Simulation summary

According to GGA-PBE, YFeO3 (space group Pm-3m) (on the lattice of YAlO3) has a density of states within about 0.2 eV of the Fermi level of 0.487 states/eV per atom, a spin polarisation near the Fermi level of -67.70 % and a largest spin moment on one atom of 2.126 μB.

According to PET-OMat-S (machine-learned potential), rhombohedral ZrWSiN (space group R3m, #160) has a shear modulus (Hill average) of 18.28 GPa, a Young's modulus (Hill average) of 52.92 GPa, an elastic constant C11 of 179.9 GPa, an elastic constant C12 of 145.5 GPa, an elastic constant C13 of 170.5 GPa and an elastic constant C33 of 224.2 GPa.

According to WC, cubic TiCoBi (space group F-43m, #216) has a formation energy of -0.24 eV/atom.

As measured, unstrained AlSb (sphalerite, F-43m) has a band gap of 1.6 eV (298 K). At the HSE06@PBE level, cubic AlSb (space group F-43m, #216) ((111) in-plane biaxial strain of +3%, no out-of-plane cell relaxation) shows a calculated band gap of 1.34 eV.

At the revTPSS level, cubic InB3P4 (space group P-43m, #215) shows a bulk modulus of 120 GPa.

At the SevenNet-l3i5 (machine-learned potential) level, ThCr2Si2-type BaPd2As2 (space group I4/mmm) (started as I4/mmm) shows a volume of 21.9 Å³/atom.

According to r2SCAN+rVV10, tetragonal MgMnSe2 (space group I41/amd, #141) (remark: doubtful: it includes the strain energy of another functional's geometry) has a formation energy of -1.18 eV/atom.

Experimentally, unstrained MgO (Fm-3m) has a shear modulus of 130 GPa. Experimentally, unstrained MgO (NaCl type, Fm-3m) has a Young's modulus of 310 GPa (polycrystal). At the SevenNet-0 (machine-learned potential) level, wurtzite MgO (space group P63mc) (on the lattice of ZnO) shows a shear modulus (Hill average) of 45.44 GPa, a Young's modulus (Hill average) of 119.1 GPa, an elastic constant C11 of 175.2 GPa, an elastic constant C12 of 83.52 GPa, an elastic constant C13 of 70.53 GPa and an elastic constant C33 of 149.2 GPa.

At the EAM (force field) level, cubic PtCuAl (space group F-43m, #216) (remark: without LO-TO splitting) shows a highest zone-center phonon of 278 cm-1.

According to rev-vdW-DF2, HfSnSe4 (space group R-3m) (at 6 GPa) has a volume of 21.7 Å³/atom.

At the DFT-LDA level, TaWMo (space group Fmm2) shows a density of states within about 0.2 eV of the Fermi level of 0.463 states/eV per atom and a mean Fermi velocity of 8.254 10⁵ m/s.

At the GGA-PBEsol level, trigonal ScCu2GaO4 (space group P-3m1, #164) (-3% equibiaxial strain in (0001)) shows an electron effective mass of 0.47 m_e.

At the HSE06 hybrid DFT level, monoclinic Li4MgZnSiGeO8 (space group Pm, #6) shows a calculated band gap of 5.73 eV.

According to MACE-MPA-0 (machine-learned potential), BaCo2SbAsO8 (space group R3) has an elastic constant C44 of 23.89 GPa, a Poisson's ratio (Hill average) of 0.291, a longitudinal speed of sound in a polycrystal of 4.318 km/s, a transverse speed of sound in a polycrystal of 2.345 km/s and an elastic Debye temperature of 316.6 K.

At the optB88-vdW level, a two-dimensional structure of PtS2 shows a calculated band gap of 1.77 eV.

At the GGA-PBE level, rhombohedral NiAgCu4Al2 (space group R3m, #160) (-0.8% strain applied along the [11-20] axis) shows a calculated band gap of 0.00 eV.

At the GGA-PBE level, orthorhombic RuFe2BC (space group Pnnm, #58) shows a formation energy of 0.08 eV/atom.

According to PET-OMAD-S (machine-learned potential), rhombohedral Ta3Nb3Ge2 (space group R32, #155) has an elastic constant C44 of 83.54 GPa.

Measurements on unstrained CaF2 (fluorite, Fm-3m) find a highest zone-centre phonon of 320 cm⁻¹ (Raman spectroscopy). At the PBE+D3(BJ) level, fluorite CaF2 (-1.5% strain applied along the [110] axis) (remark: without LO-TO splitting) shows a highest zone-center phonon of 325 cm-1.

According to GGA-PBE, tetragonal TiSiO4 (space group I41md, #109) (-1.5% equibiaxial strain in (100)) has a calculated smallest direct gap of 1.650 eV.

Experimentally, Ge (Fd-3m) has a volume of 22.64 Å³/atom (298 K, diffraction). According to GGA-PBE, simple cubic Ge (space group Pm-3m, #221) has a volume of 19.9 Å³/atom.

According to SevenNet-0 (machine-learned potential), FeCoPdMn (space group Pmmm) (remark: doubtful: it relaxed to a cell whose proportions differ from the given one's by over 8%) has a lowest optical phonon at the zone centre (negative if imaginary) of 57.79 cm⁻¹.

When InSe (γ (3R), R3m) is measured, the highest zone-centre phonon is 225 cm⁻¹ (single crystal, A1 nonpolar mode, Raman scattering). At the PET-MAD-S 1.6 (machine-learned potential) level, InSe (space group Pnnm) (remark: doubtful: it relaxed to a cell whose proportions differ from the given one's by over 8%; without LO-TO splitting) shows a highest zone-center phonon of 236 cm-1.

According to GGA-PBE, hexagonal HfTaMn4 (space group P63/mmc, #194) has a largest spin moment on one atom of 0.040 μB.

According to GGA-PBEsol, a two-dimensional structure of ScGe2SbS5 (in-plane strain: +0.5%, biaxial) has an energy relative to the unstrained cell of 0.405 meV/atom and a mean in-plane stress, positive in tension of 0.933 N/m.

According to r2SCAN meta-GGA, VMoO5 (space group P4/n) (+1.2% shear strain between [001] and [110]) has a mean distance to the nearest neighbour of 1.724 Å, a shortest distance from Mo to its first shell of neighbours of 1.768 Å and a longest distance from Mo to its first shell of neighbours of 1.768 Å.

Measurements on unstrained MgS (Fm-3m) find a highest zone-centre phonon of 240 cm⁻¹ (infrared spectroscopy). According to r2SCAN meta-GGA, MgS (space group P3m1) (+2% biaxial strain in the (0001) plane) (remark: without LO-TO splitting) has a highest zone-center phonon of 414 cm-1.

According to SevenNet-0 (machine-learned potential), orthorhombic Rb2Cu3S4 (space group Fmmm, #69) has a formation energy of -0.49 eV/atom.

At the GGA-PBE level, B20 NiSi (-1.5% strain applied along the [111] axis) (remark: doubtful: the average over energy may be far from the value at the Fermi level itself, and can even change the other way) shows a density of states within about 0.2 eV of the Fermi level of 0.339 states/eV per atom.

When KLuS2 (R-3m) at ambient pressure is measured, the volume is 24.61 Å³/atom (301 K, diffraction). At the DFT-LDA level, rhombohedral KLuS2 (space group R-3m, #166) (pressurized to 0.5 GPa) shows a volume of 22.8 Å³/atom.

At the PET-OMat-S (machine-learned potential) level, rhombohedral BaAg2Pb (space group R-3m, #166) shows a volume of 30.7 Å³/atom.

According to vdW-DF, hexagonal YNbSe2Te2 (space group P-6m2, #187) has a density of states within about 0.2 eV of the Fermi level of 0.972 states/eV per atom.